According to rev-vdW-DF2, GaN in P-6m2, #187 has a theoretical density of 5.098 g/cm³, an average nearest-neighbor distance of 1.858 Å, an a-axis lattice constant of 3.218 Å, a length of lattice vector c of 6.083 Å and a mean distance d_avg of the 3 nearest atoms from the Ga site of 1.858 Å. In experiments on GaN (wurtzite, P63mc), the density is 6.09 g/cm³ (300 K).
At the DFT (PBEsol) level, Sc4N3F3 in C2 shows a theoretical density of 3.655 g/cm³, an average nearest-neighbor distance of 2.067 Å, an a-axis lattice constant of 10.13 Å, a b-axis length of 5.103 Å, a length of lattice vector c of 5.658 Å and an interaxial angle β in the conventional cell of 120.0 °.
According to DFT (PBE), NiSi in Pmmn, #59 has a theoretical density of 6.162 g/cm³, an average nearest-neighbor distance of 2.356 Å, an a-axis lattice constant of 3.006 Å, a b-axis length of 3.296 Å, a length of lattice vector c of 4.719 Å and a min. NN distance for Ni of 2.356 Å. As measured, it has a = 3.027 Å (powder XRD, on the paper's own axes). As measured, NiSi (Pnma) has a density of 5.92 g/cm³.
At the rev-vdW-DF2 level, Al3B3N5Sb in P3m1, #156 shows a theoretical density of 3.154 g/cm³, an average nearest-neighbor distance of 1.779 Å, an a-axis lattice constant of 2.993 Å, a length of lattice vector c of 20.71 Å and a mean distance d_avg of the 3 nearest atoms from the Sb site of 2.339 Å.
According to DFT (PBEsol), cubic spinel Zn2SiO4 has a theoretical density of 5.446 g/cm³, an average nearest-neighbor distance of 1.792 Å, an a-axis lattice constant of 8.161 Å and a mean distance d_avg of the 6 nearest atoms from the Zn site of 2.098 Å. Experimentally, Zn2SiO4 (willemite, R-3) has a density of 4 g/cm³.
According to PBE+D3(BJ), GaSe in F-43m, #216 has a theoretical density of 4.350 g/cm³, an average nearest-neighbor distance of 2.642 Å, an a-axis lattice constant of 6.101 Å and a min. NN distance for Ga of 2.642 Å. In the lab, GaSe (hexagonal) shows a density of 5.03 g/cm³ (300 K).
According to DFT (PBEsol), ZrNbN2 in P-6m2, #187 has a theoretical density of 7.969 g/cm³, an average nearest-neighbor distance of 2.215 Å, an a-axis lattice constant of 3.043 Å, a length of lattice vector c of 5.514 Å and a mean distance d_avg of the 6 nearest atoms from the Zr site of 2.270 Å.
According to DFT (r2SCAN), C2Si3 in C2/m, #12 has a theoretical density of 2.958 g/cm³, an average nearest-neighbor distance of 1.802 Å, an a-axis lattice constant of 16.71 Å, a b-axis length of 3.164 Å, a length of lattice vector c of 4.782 Å and an interaxial angle β in the conventional cell of 106.0 °.
At the DFT (PBEsol) level, body-centered cubic Nb shows a theoretical density of 8.839 g/cm³, an average nearest-neighbor distance of 2.830 Å, an a-axis lattice constant of 3.268 Å and a mean distance d_avg of the 8 nearest atoms from the Nb site of 2.830 Å. When Nb (Im-3m) is measured, the density is 8.57 g/cm³ (cubic, 298 K) and a = 3.301 Å (bcc, 293 K, hydrogen-free).
According to rev-vdW-DF2, MnGeSSe in Pm, #6 has a theoretical density of 4.995 g/cm³, an average nearest-neighbor distance of 2.570 Å, an a-axis lattice constant of 3.858 Å, a b-axis length of 3.824 Å, a length of lattice vector c of 10.75 Å and an interaxial angle β in the conventional cell of 90.05 °.
According to DFT (PBE), cubic perovskite SrTaO3 in Pm-3m, #221 has a theoretical density of 7.839 g/cm³, an average nearest-neighbor distance of 2.200 Å, an a-axis lattice constant of 4.063 Å and a mean distance d_avg of the 12 nearest atoms from the Sr site of 2.873 Å. Measurements on SrTaO3 (Pm-3m) find a = 4.05 Å (film, 74 nm, FFT of cross-sectional TEM image).
At the rev-vdW-DF2 level, 2H-WTe2 (remark: doubtful) shows a theoretical density of 9.422 g/cm³ and a length of lattice vector c of 14.21 Å. Measurements on WTe2 (orthorhombic, Pmn21) find a density of 9.43 g/cm³ (298 K).